{"formula": "Ir6Sn5B2", "sg": "P-62m, hexagonal", "xc": "r²SCAN", "volume [A^3/atom]": 16.5, "experimental value": "volume = 16.18 Å³/atom (diffraction)"}
{"formula": "Li2PbZn3Cl12", "sg": "P-31m, trigonal", "xc": "r²SCAN", "volume [A^3/atom]": 23.1}
{"formula": "SrPbGaF7", "sg": "C2/m", "xc": "r²SCAN", "volume [A^3/atom]": 14.8}
{"formula": "HfGe2N4", "sg": "R-3m, rhombohedral", "case": "spin polarization neglected", "xc": "r²SCAN+rVV10", "volume [A^3/atom]": 11.9}
{"formula": "Zr3Cu4Ge4", "sg": "Immm, orthorhombic", "xc": "r²SCAN", "volume [A^3/atom]": 15.7}
{"formula": "IrSi2", "sg": "Cmce", "xc": "r²SCAN", "volume [A^3/atom]": 14.7}
{"formula": "tetragonal barium peroxide", "sg": "I4/mmm, tetragonal", "xc": "r²SCAN", "volume [A^3/atom]": 16.6, "experimental value": "volume = 16.52 Å³/atom (diffraction)"}
{"formula": "Mg3Pd", "sg": "P63/mmc", "xc": "GGA-PBE", "volume [A^3/atom]": 19.8, "experimental value": "Mg3Pd (P63cm): volume = 19.39 Å³/atom (293 K, diffraction)"}
{"formula": "B4O5S", "sg": "P1, triclinic", "xc": "r²SCAN+D4", "volume [A^3/atom]": 12.7}
{"formula": "NaVF6", "sg": "R-3, rhombohedral", "xc": "r²SCAN", "volume [A^3/atom]": 14.2}
{"formula": "BaAs4O6S", "sg": "P6/mmm", "xc": "optB86b-vdW", "volume [A^3/atom]": 16.3}
{"formula": "AcIr2B2", "sg": "Fddd, orthorhombic", "xc": "GGA-PBE", "volume [A^3/atom]": 16.1}